Formula & Symmetry & System & Functional & Remark & Result & experiment \\
\hline
K$_2$AgLaCl$_6$ & Fm$\bar{3}$m, cubic & - & DFT-PBEsol & without LO-TO splitting & top zone-centre optical mode 299 cm^-1 & - \\
Ag7AuIn2Sb & Cm & - & WC & doubtful: it includes the strain energy of another functional's geometry & E$_{form}$ -0.02 eV per atom & - \\
LiMgLa$_2$Ru$_2$Si$_4$ & C222, orthorhombic & +3% biaxial strain in the (001) plane & DFT-HSE06 & - & computed band-gap energy 0.00 eV & - \\
Nb$_6$Cr$_5$Ni & Immm, orthorhombic & - & DFT-r2SCAN & - & DOS near E$_F$ (about ±0.4 eV) 0.905 states/eV per atom; shear modulus (VRH average) 64.20 GPa; VRH Young's modulus 174.8 GPa; Poisson's ratio ν$_H$ in the Hill approximation 0.362; longitudinal sound velocity v$_l$ (polycrystalline) 5.979 km/s; transverse wave speed c$_T$ in a polycrystalline solid 2.784 km/s & - \\
C$_{20}$H$_{10}$N$_2$ & P$\bar{1}$, triclinic & - & PET-OMAD-S+D3(BJ) (machine-learned potential) & - & mean atomic volume 9.6 Å³ per atom & volume 10.24 Å³/atom (100 K, diffraction) \\
CsRbNbCl4Br2 & I-4m2 & +3% uniaxial strain along [001] & SCAN & - & DOS near E$_F$ (about ±0.2 eV) 1.196 states/eV per atom & - \\
Nb$_2$IrAl$_3$ & P6$_3$/mmc, hexagonal & - & DFT-r2SCAN & - & E$_{form}$ -0.72 eV per atom & - \\
TiIrCo$_4$ & F$\bar{4}$3m, cubic & +2.4% uniaxial strain along [001], other dimensions held & DFT-r2SCAN & doubtful & DOS near E$_F$ (about ±0.2 eV) 0.747 states/eV per atom; near-E$_F$ spin polarization -28.91 %; maximum atom-resolved spin moment 1.941 μ_B & - \\
Cr$_5$Mn & Cmmm, orthorhombic & - & DFT-r2SCAN & doubtful & DOS near E$_F$ (about ±0.2 eV) 0.505 states/eV per atom; near-E$_F$ spin polarization 44.49 %; maximum atom-resolved spin moment 2.530 μ_B & - \\
enargite-type copper selenophosphate & - & - & SevenNet-l3i5 (machine-learned potential) & - & mean atomic volume 21.0 Å³ per atom & volume 20.39 Å³/atom (diffraction) \\
K$_5$AgO$_2$Se & P4/mmm, tetragonal & on the lattice of K5AgO2Po & DFT-r2SCAN & - & computed band-gap energy 1.78 eV & - \\
NiC$_2$N$_2$SeS & Cm, monoclinic & spins parallel & PBEsol+SOC & - & net spin moment 0.29 μ_B/atom & - \\
Mn2Li5Ga & Pbam & on the lattice of Mn2Ag5Ga & DFT-HSE06 & - & DOS near E$_F$ (about ±0.4 eV) 0.344 states/eV per atom; maximum atom-resolved spin moment 4.598 μ_B & - \\
InGaSb2 & Cmmm & - & DFT-HSE06 & doubtful: it includes the strain energy of another functional's geometry & E$_{form}$ 0.15 eV per atom & - \\
TaCu2 & Immm & - & PET-OMat-S (machine-learned potential) & doubtful: it relaxed to a cell whose proportions differ from the given one's by over 8% & shear modulus (VRH average) 51.74 GPa; VRH Young's modulus 140.5 GPa; Poisson's ratio ν$_H$ in the Hill approximation 0.358; longitudinal sound velocity v$_l$ (polycrystalline) 4.380 km/s; transverse wave speed c$_T$ in a polycrystalline solid 2.061 km/s; Debye temperature derived from elastic moduli 286.6 K & - \\
Co$_2$Nb$_3$Ge$_4$ & C2/m, monoclinic & - & DFT-PBEsol & - & net spin moment 0.10 μ_B/atom & - \\
Cs$_3$MoO$_3$H$_3$ & R3, rhombohedral & on the lattice of Cs3MoO3F3 & DFT-r2SCAN & - & electron effective mass m* 1.16 m₀ & - \\
Si$_2$CGe & Cm, monoclinic & - & LAK & - & DOS near E$_F$ (about ±0.4 eV) 0.056 states/eV per atom & - \\
CaZn & Cmcm, orthorhombic & - & TPSS & - & DOS near E$_F$ (about ±0.4 eV) 0.766 states/eV per atom & - \\
Au$_6$PbBi & Pmm2, orthorhombic & - & DFT-HSE06 & without LO-TO splitting & top zone-centre optical mode 131 cm^-1 & - \\
L21 ZrCo$_2$Ga & - & -1% biaxial strain in the (001) plane & PET-OMat-S (machine-learned potential) & - & mean atomic volume 13.8 Å³ per atom & - \\
BeMnS$_2$ & I$\bar{4}$2d, tetragonal & at 4.5 GPa & DFT-r2SCAN & - & mean atomic volume 16.6 Å³ per atom & - \\
BaAg2IrF8 & P2/m & - & DFT-r2SCAN & - & net spin moment 0.08 μ_B/atom & - \\
Ti$_2$AlN MAX phase & - & - & DFT-PBEsol & - & mean atomic volume 12.9 Å³ per atom & - \\
MgZnGeSiAs4 & I-4 & -1.2% uniaxial strain along [110] & DFT-HSE06 & - & a-axis lattice constant 5.738 angstrom; lattice parameter c 11.16 angstrom; ρ$_{calc}$ 4.432 g/cm³; mean nearest-neighbour distance 2.412 angstrom; min. Si–1NN distance 2.360 angstrom; distance from Si to its farthest first-shell neighbor 2.366 angstrom & - \\
InAg$_2$Ce & P4$_2$/mmc & - & DFT-PBEsol & - & net spin moment 0.27 μ_B/atom & - \\
Ca$_3$SnF$_2$ & Cmcm, orthorhombic & - & DFT-HSE06 & - & E$_{form}$ -2.38 eV per atom & - \\
U$_2$Zr & P6/mmm, hexagonal & - & DFT-PBEsol & - & lowest zone-center optical phonon frequency (negative if imaginary) 107.1 cm^-1 & - \\
WTi$_2$VO$_8$ & P2/m, monoclinic & - & DFT-PBEsol & - & net spin moment 0.17 μ_B/atom & - \\
NaRhAs & P2$_1$3, cubic & - & DFT-r2SCAN & - & mean atomic volume 21.8 Å³ per atom & - \\
TaW$_2$Mo$_3$ & I4/mmm, tetragonal & - & r2SCAN+SOC & doubtful: it includes the strain energy of another functional's geometry & E$_{form}$ -0.10 eV per atom & - \\
Fe$_6$Co$_2$PdNi & P4mm, tetragonal & - & PBEsol+DMFT & - & largest long-lived d-shell local moment in the paramagnetic state 2.664 μ_B; largest unscreened (instantaneous) d-shell local moment 2.842 μ_B & - \\